First-principles data

- TaPd<sub>3</sub> in Pmmn, no. 59: MS1 volume 15.0 Å³ per atom [experiment: TaPd3 (I4/mmm): volume 15.01 Å³/atom (diffraction)]
- Ag<sub>3</sub>LaGa<sub>2</sub>O<sub>6</sub> in C2/m, no. 12, uniaxial [100] strain of -2%: DFT (PBEsol) volume 13.7 Å³ per atom
- Ba<sub>2</sub>ZnSeO<sub>6</sub> in Fm-3m, no. 225, uniaxial [001] strain of -1.2%: DFT (PBEsol) volume 12.6 Å³ per atom
- AlAu3O6 in C2/m: DFT (r2SCAN) volume 12.2 Å³ per atom
- PbMn<sub>2</sub>Cl<sub>6</sub> in P-31m, no. 162, uniaxial [0001] strain of -1%: DFT (r2SCAN) volume 25.5 Å³ per atom
- C<sub>4</sub>H<sub>6</sub>I<sub>2</sub>N<sub>2</sub>Zn in Cmcm, no. 63: vdW-DF3-opt2 volume 16.6 Å³ per atom [experiment: volume 17.37 Å³/atom (220 K, diffraction)]
- VMnFeMg in P42/mmc: DFT (r2SCAN) (remark: doubtful) volume 14.9 Å³ per atom
- Ca4NiPd3Zn2 in C2: DFT (r2SCAN) volume 20.7 Å³ per atom
- CTe<sub>2</sub> in P4<sub>2</sub>/mnm, no. 136, external pressure of 3 GPa: rVV10 volume 28.9 Å³ per atom
- Co2PtPd in P4/mmm: EAM (force field) volume 13.0 Å³ per atom
- LiBa2PtO6 in P4/mmm: DFT (PBEsol) volume 13.0 Å³ per atom
- Sc<sub>5</sub>Rh<sub>4</sub>Cu in P4/mmm, no. 123: MACE-MPA-0 (machine-learned potential) volume 16.9 Å³ per atom
- C12H4Br4O2 in P21/c, at 6 GPa: rVV10 volume 11.8 Å³ per atom [experiment: C12H4Br4O2 (P21/c) at ambient pressure: volume 14.55 Å³/atom (100 K, diffraction)]
- BaMg2Si2O7 in C2/c: hybrid DFT (HSE06) volume 13.3 Å³ per atom [experiment: volume 13.19 Å³/atom (diffraction)]
- 4H-SnS<sub>2</sub>: r²SCAN+D3(BJ) volume 23.0 Å³ per atom
- Sc<sub>2</sub>TeS in R3m, no. 160: DFT (PBEsol) volume 20.3 Å³ per atom
- CsBrF<sub>6</sub> in R-3m, no. 166, uniaxial [0001] strain of +3%: hybrid DFT (HSE06) volume 20.1 Å³ per atom [experiment: unstrained CsBrF6 (R-3): volume 17.48 Å³/atom (diffraction)]
- In8As7Sb in I-42m: DFT (PBEsol) volume 29.0 Å³ per atom
- Ca<sub>3</sub>Nb<sub>2</sub>TiO<sub>9</sub> in P-3m1, no. 164: DFT (r2SCAN) volume 12.3 Å³ per atom
- Na<sub>2</sub>UO<sub>4</sub> in Pbam, no. 55: PET-OMat-S+D3(BJ) (machine-learned potential) volume 13.8 Å³ per atom [experiment: Na2UO4 (Pccn): volume 14.49 Å³/atom (diffraction)]
- CaMg in Pm-3m, no. 221: DFT (LDA) volume 28.7 Å³ per atom
- Ta<sub>5</sub>VCo<sub>10</sub> in Immm, no. 71, biaxial ε<sub>∥</sub> = -1.5%, (001) plane: DFT (PBEsol) volume 12.3 Å³ per atom
- Pd5Al3 in Cmmm: DFT (PBEsol) volume 14.1 Å³ per atom
- Sn<sub>3</sub>SiS<sub>4</sub>Se<sub>4</sub> in P2/m, no. 10: r²SCAN+D3(BJ) volume 23.7 Å³ per atom
- SrZrN2 in R-3m: DFT (LDA) volume 14.0 Å³ per atom
- Ti₄PbN₂ in No. 63: DFT (PBEsol) volume 13.3 Å³ per atom
- FeSi in P63/mmc, started as wurtzite: DFT (PBEsol) volume 14.9 Å³ per atom
- C<sub>10</sub>H<sub>18</sub>Br<sub>2</sub>N<sub>4</sub>S<sub>2</sub>Sn in P-1, no. 2, external pressure of 2 GPa: PET-OMat-S+D3(BJ) (machine-learned potential) volume 10.1 Å³ per atom [experiment: C10H18Br2N4S2Sn (P-1) at ambient pressure: volume 11.75 Å³/atom (293 K, diffraction)]
- Na<sub>2</sub>Sc<sub>2</sub>SbCl<sub>5</sub> in I4/mmm, no. 139, external pressure of 1 GPa: rev-vdW-DF2 volume 24.4 Å³ per atom
- CuNiSn<sub>8</sub> in C222, no. 21: DFT (PBEsol) volume 22.7 Å³ per atom
- Al5NPAs3 in R3m: PET-MAD-S 1.6 (machine-learned potential) volume 19.7 Å³ per atom
- Zr<sub>3</sub>Ga<sub>3</sub>Al<sub>2</sub> in Pmmm, no. 47: r²SCAN-L volume 18.1 Å³ per atom